crystal & symmetry & system & expt. & functional & remark & result \\
\hline
TaSe$_2$ (tantalum diselenide) & - & two-dimensional (2D) nanosheet & - & WC & - & electronic DOS in a window of about ±0.2 eV centered on the Fermi energy 0.793 states/eV per atom \\
RuCu$_9$Al$_2$ & P$\bar{3}$m1 & at p = 2.5 GPa & - & GGA-PBE & - & electronic DOS in a window of about ±0.4 eV centered on the Fermi energy 0.469 states/eV per atom \\
Sb$_2$Te$_3$ (antimony tritelluride) & Pnma & - & Sb2Te3 (layered quintuple-layer structure, R-3m): band gap = 0.2 eV (scanning tunneling spectroscopy) & r2SCAN0 & doubtful: the k-points may have missed a band edge, or a crossing of bands & calculated band-gap energy 1.45 eV \\
SnGeSi$_{10}$ & Cm & (001) in-plane biaxial strain of -1.2% & - & GGA-PBEsol & - & volume per atom 20.9 A^3/atom \\
Mg$_5$ZnO$_6$ & P31m & +3% (10$\bar{1}$0) biaxial strain, out-of-plane dimension fixed & - & r²SCAN & - & energy relative to the unstrained structure 17.30 meV atom⁻¹; direction-averaged in-plane stress σ$_{ip}$ (positive for tension) 7.737 GPa \\
GeSnI4 & - & sheet & - & PBEsol+D3 & - & E$_{vac}$ − E$_{VBM}$ 5.71 eV \\
NiCuAl$_2$ & Imm2 & - & - & PET-OMat-S (machine-learned potential) & - & volume per atom 13.0 A^3/atom \\
IrMnCoSi & F$\bar{4}$3m & - & - & GGA-PBEsol & - & formation energy from the elements -0.43 eV atom⁻¹ \\
bismuth iron aluminum oxide BiFeAl2O6 & R3, no. 146 & - & - & GGA-PBEsol & not the ground state; doubtful & effective mass of electrons 3.85 m0 \\
SbI3Cl8 & P-1 & +0.5% uniaxial strain along [100] & - & PBE+D3(BJ) & - & maximum first-shell I–neighbour separation r$_{max}$ 2.918 angstrom \\
GaVSe$_4$ & Cmmm & - & - & r²SCAN & doubtful: it includes the strain energy of another functional's geometry & formation energy from the elements -0.44 eV atom⁻¹ \\
NiAs$_2$ (nickel diarsenide) & C2/c & +3% strain along the [001] axis, no transverse cell relaxation & - & PET-OMAD-S (machine-learned potential) & - & energy relative to the unstrained structure 12.58 meV atom⁻¹; uniaxial stress (tension positive) 7.665 GPa \\
InGa$_3$Al$_2$N$_6$ & P$\bar{4}$m2 & (001) in-plane biaxial strain of -1.5% & - & GGA-PBE & - & energy relative to the unstrained structure 4.012 meV atom⁻¹; direction-averaged in-plane stress σ$_{ip}$ (positive for tension) -3.646 GPa \\
LaTaO$_4$ (lanthanum tantalate) & C2/c & - & - & PET-OMat-S (machine-learned potential) & - & lowest Γ-point phonon frequency excluding acoustic modes (imaginary reported as negative) 93.62 cm⁻¹ \\
body-centered cubic gold & - & - & - & PET-OMAD-S (machine-learned potential) & - & C$_{11}$ 155.9 GPa; C$_{12}$ 169.2 GPa; C$_{44}$ 57.32 GPa \\
TiReGe & P$\bar{6}$2m & - & - & WC & - & electronic DOS in a window of about ±0.2 eV centered on the Fermi energy 0.237 states/eV per atom \\
LaPb$_2$TaO$_6$ & C2/m & (001) in-plane biaxial strain of -3% & - & GGA-PBEsol & - & lattice parameter a 9.735 angstrom; lattice parameter b 5.715 angstrom; unit cell dimension c 6.309 angstrom; crystallographic density D$_x$ 9.227 g/cm3; avg. NN distance r$_{NN}$ 2.108 angstrom; d$_{min}$(O–first shell) 1.968 angstrom \\
TiTaNbRu$_3$ & Pmm2 & (001) in-plane biaxial strain of -2.25% & - & PET-OMAD-S (machine-learned potential) & - & energy relative to the unstrained structure 8.712 meV atom⁻¹; direction-averaged in-plane stress σ$_{ip}$ (positive for tension) -4.919 GPa \\
Ni4TiGeO8 & F-43m & +1.5% biaxial strain in the (111) plane & - & GGA-PBE & - & maximum site-projected spin moment 1.584 μ_B \\
PbHgSeTe & P3m1 & - & - & PBE+D3(BJ) & - & effective mass of electrons 0.10 m0 \\
InGaSSe & P$\bar{6}$m2 & - & - & PET-OMat-S+D3(BJ) (machine-learned potential) & without LO-TO splitting & top zone-centre optical mode 316 cm⁻¹ \\
CuFeC$_2$O$_6$ & R$\bar{3}$ & -2.25% (0001) biaxial strain, out-of-plane dimension fixed & - & GGA-PBE & - & maximum site-projected spin moment 3.792 μ_B; energy relative to the unstrained structure 11.35 meV atom⁻¹; direction-averaged in-plane stress σ$_{ip}$ (positive for tension) -7.676 GPa \\
InGa$_2$Al$_2$Sb$_5$ & R3m & (0001) in-plane biaxial strain of -1% & - & GGA-PBE & - & volume per atom 30.9 A^3/atom \\
ScAlAs$_2$ & P4/mmm & - & - & r2SCAN+rVV10 & - & formation energy from the elements -0.86 eV atom⁻¹ \\
β-pyrochlore CsW$_2$O$_6$ & - & (001) in-plane biaxial strain of -1% & - & GGA-PBEsol & - & crystallographic density D$_x$ 7.288 g/cm3; avg. NN distance r$_{NN}$ 2.064 angstrom; d$_{min}$(O–first shell) 1.915 angstrom; maximum first-shell O–neighbour separation r$_{max}$ 1.926 angstrom; ε$_⊥$ (normal to the (001) plane) 0.707 % \\
PbGe & F$\bar{4}$3m & - & - & GGA-PBE & - & volume per atom 33.2 A^3/atom \\
LuF$_3$ (lutetium trifluoride) & P$\bar{3}$m1 & (0001) in-plane biaxial strain of -1.2% & - & GGA-PBE & - & volume per atom 13.5 A^3/atom \\
HfSiC$_2$ & Cm & - & - & PET-OMAD-S (machine-learned potential) & - & volume per atom 12.7 A^3/atom \\
InAl3O6 & R3 & - & - & GGA-PBEsol & - & lattice parameter a 4.963 angstrom; unit cell dimension c 13.32 angstrom; crystallographic density D$_x$ 5.117 g/cm3; avg. NN distance r$_{NN}$ 1.898 angstrom \\
ordered Mg$_{0.75}$Hg$_{0.25}$F$_2$ & Pmmm & - & - & DFT-LDA & doubtful; without LO-TO splitting & top zone-centre optical mode 632 cm⁻¹ \\
delafossite copper scandium oxide & R$\bar{3}$m & - & optical gap = 3.88 eV (3-layer polytype, powder, UV-vis absorption spectra) & HSE & - & calculated minimum vertical band gap 3.790 eV \\
Ca$_2$FeNbO$_6$ & P4/mmm & - & - & LAK & - & electronic DOS in a window of about ±0.2 eV centered on the Fermi energy 0.085 states/eV per atom; spin polarization around the Fermi energy -25.47 %; maximum site-projected spin moment 4.131 μ_B \\